First-principles data

* AlB2-type B2Nb, ISPIN = 1: DFT (r2SCAN) calculated band gap 0.00 eV; vs lab value: B2Nb (P6/mmm): band gap = 0 eV (a metal, no gap)